DFT results

- Zr5TiN6 (P-3m1), neutral Ti-on-Zr antisite (site 1 of 3), 36-atom cell, from the pure elements: GGA-PBEsol defect formation energy 0.34 eV
- Mg3Zn5S5Se3 (P3m1): LDA calculated widest gap near the Fermi level 1.531 eV, calculated gap between filled and empty levels 1.531 eV
- Ga₅N₃P₂ (R3m, #160): r²SCAN lattice constant a 3.446 Å, lattice constant c 42.70 Å
- Ba2Se3 (Cmc21), (010) surface, 17.6 Å film: GGA-PBEsol surface energy 0.37 J/m2
- Fe₄Co₄Ni₅ (I4/m, #87), (100) face, 8.9 Å film: GGA-PBEsol mean distance to the nearest neighbour 2.408 Å, distance between the film's outermost nuclei 8.334 Å, shortest distance between two atoms 2.353 Å
- USbTe (P4/nmm, #129): HSE density of states within about 0.4 eV of the Fermi level 0.454 states/eV per atom, spin polarisation near the Fermi level 61.08 %, largest spin moment on one atom 2.613 μB; vs measured: ordered moment 1.93 μB (tetragonal P4/nmm, single crystal, for U, magnetization)
- Ti₆ZnTe₂ (P6̄2m, #189), neutral Zn_Ti (11-fold site), 27-atom cell, from the pure elements: r²SCAN defect formation energy 1.38 eV
- Hf₆PdGa₂ (P6̄2m, #189): GGA-PBEsol energy of formation -0.43 eV/atom
- Cs₄Cl₃Br (Pm3̄m, #221), neutral v_Cs (next to 2 Br and 4 Cl), 32-atom cell, from the pure elements: PET-OMat-S (machine-learned potential) defect formation energy 2.95 eV
- Mg₃Zr (P4/mmm, #123), neutral Hᵢ, 32-atom cell: optB86b-vdW density of states within about 0.4 eV of the Fermi level 0.561 states/eV per atom
- MnOF₂ (P2₁/c, #14): r²SCAN volume 12.8 Å³/atom
- Ba₂LaRuO₆ (R3̄, #148), Cl_O, 1 in 18: optB88-vdW (remark: not the ground state) net spin moment of the cell 8 μB, largest spin moment on one atom 1.799 μB
- MnCo₃B₂ (Fmm2, #42), (110) face, 5.4 Å film: GGA-PBEsol density of states within about 0.2 eV of the Fermi level 0.883 states/eV per atom, spin polarisation near the Fermi level -19.64 %, largest spin moment on one atom 2.973 μB
- MgS₂C₂O₆F₆ (R3̄, #148): HSE06+D3 lattice constant a 5.019 Å, lattice constant c 30.70 Å, density 2.397 g/cm³, mean distance to the nearest neighbour 1.423 Å, mean spacing of the layers 10.23 Å; vs measured: a = 5.049, c = 31.033 Å (synchrotron X-ray powder diffraction)
- SrMg3SnN4 (Cm), (010) surface, 3.4 Å film: GGA-PBEsol ionization energy 3.64 eV
- VMn₂Co (Fm3̄m, #225): GGA-PBEsol (remark: doubtful) net moment 1.08 μB/atom
- VPtSe₃Te (Pm, #6), ultrathin sheet, 1 layer: r²SCAN+D3(BJ) energy of formation -0.46 eV/atom
- LaPtAl (Pnma, #62), (001) face, 3.9 Å film: MS-PBEl density of states within about 0.2 eV of the Fermi level 0.783 states/eV per atom
- NiAs-type AlP (P6₃/mmc, #194), Se_Al, 1 in 18: HSE12s density of states within about 0.4 eV of the Fermi level 0.072 states/eV per atom
- Mg₂CdY₃Au₂Ag (Amm2, #38): r²SCAN volume 22.7 Å³/atom
- ScMnO₃ (P2₁/c, #14), N_O (site 1 of 3), 1 in 24: LDA (remark: not the ground state) net spin moment of the cell 31 μB, largest spin moment on one atom 3.849 μB
- Cd₄Se₃S (P4̄3m, #215): GGA-PBEsol (remark: doubtful) static permittivity 12.4
- Zr₂PtPdAl₂ (P6̄m2, #187), neutral v_Pt, 36-atom cell: HSE12 density of states within about 0.4 eV of the Fermi level 0.455 states/eV per atom
- RbKMgCl₄ (I4mm, #107), Cd_Mg, 1 in 5: HSE lattice constant a 5.052 Å, lattice constant c 15.99 Å, mean distance from the doped site to its 6 nearest neighbours 2.608 Å, change in volume per atom 2.041 %